{"formula": "ordered Hf0.25Zr0.75Si", "sg": "Pmm2", "xc": "PET-MAD-S 1.6 (machine-learned potential)", "lowest zone-center optical phonon frequency (negative if imaginary) [1/cm]": -68.93}
{"formula": "10H-SiC", "sg": "P3m1", "case": "+2% uniaxial strain along [0001]", "xc": "DFT (PBEsol)", "cell volume per atom [Å3/atom]": 10, "expt.": "unstrained SiC (P3m1): volume = 10.34 Å³/atom (diffraction)"}
{"formula": "Ti3VSi4", "sg": "Pmmm", "case": "+1.2% uniaxial strain along [100]", "xc": "DFT (PBEsol)", "cell volume per atom [Å3/atom]": 14}
{"formula": "ZrNb2N3", "sg": "Immm", "xc": "r2SCAN meta-GGA", "cell volume per atom [Å3/atom]": 11}
{"formula": "YIn2N3", "sg": "Immm", "xc": "GW (G0W0 from PBE)", "theoretical VBM–CBM gap [eV]": 0.7}
{"formula": "Sr2ZrTiO6", "sg": "Fm-3m", "xc": "r2SCAN meta-GGA", "electron effective mass m* [m_e]": 0.64}
{"formula": "Ti2TaVGe2Si6", "sg": "C2", "case": "-3% uniaxial strain along [010]", "xc": "DFT (PBEsol)", "cell volume per atom [Å3/atom]": 14}
{"formula": "TiSiC2", "sg": "P3m1", "xc": "DFT (PBE)", "unit-cell parameter a [angstrom]": 3.249, "unit-cell edge length c [angstrom]": 5.158, "density [g/cm^3]": 3.521, "average nearest-neighbour interatomic distance [angstrom]": 1.926, "min. C–1NN distance [angstrom]": 1.889, "maximum first-shell C–neighbour separation r_max [angstrom]": 2.123}
{"formula": "ordered AlP0.5As0.5", "sg": "R3m", "case": "at 1.5 GPa", "xc": "GFN1-xTB (tight binding)", "cell volume per atom [Å3/atom]": 21}
{"formula": "HfSnS4", "sg": "P-3m1", "xc": "PBE+D3(BJ)", "incompressibility [GPa]": 37}
{"formula": "RuRhNi", "sg": "I4mm", "xc": "DFT (PBEsol)", "density [g/cm^3]": 11.63, "average nearest-neighbour interatomic distance [angstrom]": 2.565, "unit-cell parameter a [angstrom]": 2.639, "average distance from the Rh site to its 12 nearest neighbors [angstrom]": 2.621}
{"formula": "TaHfC2", "sg": "P4/mmm", "xc": "DFT (PBEsol)", "cell volume per atom [Å3/atom]": 12}
{"formula": "CaLaPd4Ge4", "sg": "C2/m", "xc": "DFT (PBEsol)", "min. Ge–1NN distance [angstrom]": 2.452, "maximum first-shell Ge–neighbour separation r_max [angstrom]": 2.542}
{"formula": "delafossite CuInO2", "case": "+2.25% biaxial strain in the (0001) plane", "xc": "PW91", "lowest zone-center optical phonon frequency (negative if imaginary) [1/cm]": 116.1}
{"formula": "NaTl-type LiGa", "xc": "DFT-LDA", "remark": "without LO-TO splitting", "top zone-centre optical mode [1/cm]": 394}
{"formula": "Cs2LiInCl6", "sg": "Fm-3m", "xc": "PET-OMat-S (machine-learned potential)", "cell volume per atom [Å3/atom]": 29, "expt.": "Cs2LiInCl6 (R-3m): volume = 28.02 Å³/atom (diffraction)"}